DFT results

formula  space group  system  theory  remark  result  observed
TaPtS<sub>2</sub>Se<sub>2</sub>  -  2D slab  HSE06 hybrid DFT  doubtful  work function 4.64 eV  -
barium zinc oxide (BaZnO<sub>2</sub>)  Pna2<sub>1</sub>  -  HSE12  -  calculated smallest direct gap 4.360 eV  -
InGaNAs(010) slab  Cm  film 7.4 angstroms in thickness  rev-vdW-DF2  -  calculated smallest direct gap 0.361 eV  -
Y<sub>8</sub>C<sub>4</sub>Bi  C2/m  -  PET-OMat-S (machine-learned potential)  -  energy of formation -0.40 eV per atom  -
palladium selenide (PdSe<sub>2</sub>)  Pa-3  As incorporated on the Pd sublattice, on 1 of 8 sublattice sites  DFT (PBEsol)  -  density of states within about 0.4 eV of the Fermi level 0.549 states/eV per atom  -
AlB<sub>3</sub>P<sub>4</sub>  R3m  neutral B vacancy (site 2 of 3), supercell size: 32 atoms, reference: pure elements  r2SCAN meta-GGA  -  defect formation energy 3.67 eV  -
cerium chromium sulfide (CeCrS<sub>3</sub>)  Pnma  (010)-oriented surface, film 3.7 angstroms in thickness  MS0  doubtful: it includes the strain energy of another functional's geometry  surface energy 0.61 J/m²  -
aluminum oxide (Al<sub>2</sub>O<sub>3</sub>)  Pm  N incorporated on the O sublattice (site 8 of 9), on 1 of 18 sublattice sites  DFT-LDA  doubtful: it includes the strain energy of another functional's geometry  substitution energy 5.36 eV  -
L12 TiAl3  Pm-3m  Hg substituting for Al, 1 in 24  r2SCAN meta-GGA  -  density of states within about 0.4 eV of the Fermi level 0.504 states/eV per atom  -
ZrSSe  Pmn2<sub>1</sub>  Te incorporated on the S sublattice (site 2 of 2), x_Te = 12.5%  HSE06+D3(BJ)  -  calculated widest gap near the Fermi level 0.705 eV; calculated gap between filled and empty levels 0.705 eV  undoped ZrSSe (alloy, P-3m1): band gap 1.32 eV (optical absorption)
CoAg2Cu2  I4/mmm  -  EAM (force field)  -  elastic constant C44 60.17 GPa; Poisson's ratio (Hill average) 0.361; longitudinal speed of sound in a polycrystal 4.226 km/s; transverse speed of sound in a polycrystal 1.970 km/s; elastic Debye temperature 272.7 K  -
titanium telluride (Ti<sub>5</sub>Te<sub>4</sub>)  I4/m  neutral Te vacancy, 27-atom supercell, Ti-rich conditions  revTPSS  doubtful: it includes the strain energy of another functional's geometry  defect formation energy 2.47 eV  -
chromium titanium telluride (CrTi<sub>2</sub>Te<sub>4</sub>)  -  (110) slab, thickness: approx. 7 Å, indexing: ordered cell, substitution: Se for outermost Te  HSE06 hybrid DFT  doubtful  net moment 0.57 μB per atom  -
Ti2CoAl2  I4mm  neutral Ti-on-Co antisite, 25-atom cell  r2SCAN meta-GGA  -  mean outward shift of the defect site's first shell of neighbours 0.077 Å; largest shift of a host atom 0.147 Å  -
CaMgSc4O8  R3m  neutral O vacancy (next to 4 Sc), 28-atom cell  r²SCAN+D3(BJ)  -  calculated widest gap near the Fermi level 2.773 eV; calculated gap between filled and empty levels 1.574 eV  -
VW<sub>2</sub>GeSi<sub>5</sub>(010) slab  Fmm2  film 20.4 angstroms in thickness  r²SCAN+rVV10  -  work function 4.38 eV  -
calcium palladium gallium germanide (Ca<sub>3</sub>Pd<sub>2</sub>Ga<sub>3</sub>Ge)  P-62m  (10-10)-oriented surface, film 6.3 angstroms in thickness  DFT-LDA  -  work function 2.50 eV  -
mercury phosphide (HgP<sub>2</sub>)  Cm  -  HISS+SOC  -  calculated smallest direct gap 1.089 eV; hole mass (harmonic mean over directions) 1.008 m_e  -
Y-Ir-Ni compound Y<sub>5</sub>Ir<sub>4</sub>Ni  P4/mmm  (110)-oriented surface, film 7.1 angstroms in thickness  BLYP  -  density of states within about 0.2 eV of the Fermi level 0.593 states/eV per atom  -
Bi2InSe4I  C2/m  neutral In-on-Bi antisite, 24-atom cell, from the pure elements  DFT (PBEsol)  -  defect formation energy 0.34 eV  -
LaRuSbO6  P312  -  N12  -  largest spin moment on one atom 1.413 μB  -
HfTi2Zn3  P4/mmm  neutral Zn-on-Ti antisite, 24-atom cell, from the pure elements  GAM  -  defect formation energy 0.46 eV  -
strontium ruthenium germanide (SrRu<sub>2</sub>Ge<sub>2</sub>)  I4/mmm  -  DFT (PBEsol)  -  volume 18.8 Å³ per atom  -
Sr-Mg-Pt-In compound SrMg<sub>2</sub>PtIn  I4mm  (100)-oriented surface, film 13.1 angstroms in thickness  r²SCAN+SOC  -  work function 3.30 eV  -